First-principles data

Q: What does DFT (PBEsol) give for SrFe2P4O14 (space group P-1) (remark: not the ground state)?
A: The largest local spin magnetic moment μ_spin is 4.075 Bohr magnetons.

Task: estimate the DFT (PBEsol) result for hexagonal HfZr (space group P-6m2).
Answer: cell volume per atom 22.0 A^3/atom

Task: estimate the MS2 result for tetragonal Hf4CrN5 (space group I4/m) (ε_biax = -3% in the (001) plane) (remark: doubtful: the run may have ended in a false, metastable or unconverged electronic or spin state).
Answer: electronic density of states near the Fermi level (within about 0.2 eV) 0.314 states/eV per atom, spin polarization ratio near the Fermi energy 3.23 % and largest local spin magnetic moment μ_spin 1.606 Bohr magnetons

Q: What does DFT (LDA) give for hexagonal Rb2Zn3N2Te (space group P6/mmm)?
A: The cell volume per atom is 25.7 A^3/atom.

Task: estimate the DFT (r2SCAN) result for orthorhombic TaW (space group Imma).
Answer: cell volume per atom 16.9 A^3/atom

Q: What does PET-OMat-S (machine-learned potential) give for Hf3NbFe8 (space group P3m1) (remark: without LO-TO splitting)?
A: The highest Γ-point phonon frequency is 326 1/cm.

Q: What does DFT (PBEsol) give for NbVO4 (space group I41md) (-1.5% uniaxial strain along [001])?
A: The net magnetic moment μ is 0.33 Bohr magnetons per atom.

Task: estimate the DFT (LDA) result for wurtzite AlN (space group P63mc).
Answer: lattice constant a 3.082 Å, cell length c 4.933 Å, theoretical density 3.355 g/cm³, mean nearest-neighbour (NN) spacing 1.872 Å, smallest first-neighbour distance of aluminum 1.872 Å and first-shell Al bond distance (max.) 1.884 Å
When it is measured, a = 3.111, c = 4.98 Å and the density is 3.26 g/cm³ (2H).

Q: What does revPBE give for cubic TiTaRu2 (space group Fm-3m) (at the lattice parameters of TiTaMo2)?
A: The average band velocity magnitude at E_F is 3.035 10⁵ m/s.

Task: estimate the LAK result for alpha-Sn (space group Fd-3m) (remark: without LO-TO splitting).
Answer: highest Γ-point phonon frequency 180 1/cm
In the lab, Sn (diamond cubic (alpha-Sn), Fd-3m) shows a highest zone-centre phonon of 198 cm⁻¹ (film, 300 K, Raman spectroscopy).

Task: estimate the PET-OMat-S (machine-learned potential) result for rock-salt indium nitride (at the lattice parameters of ScN).
Answer: G_VRH 119.2 GPa, VRH Young's modulus 309.9 GPa, elastic modulus C11 431.1 GPa, elastic modulus C12 172.2 GPa, elastic modulus C44 112.8 GPa and Voigt-Reuss-Hill Poisson ratio ν_VRH 0.300

Q: What does MACE-MPA-0 (machine-learned potential) give for trigonal MnZn4S5 (space group P3m1) ([0001]–[1-100] shear strain: +1.5%)?
A: The energy relative to the unstrained structure is 0.287 meV atom⁻¹ and the shear stress τ is 0.302 GPa.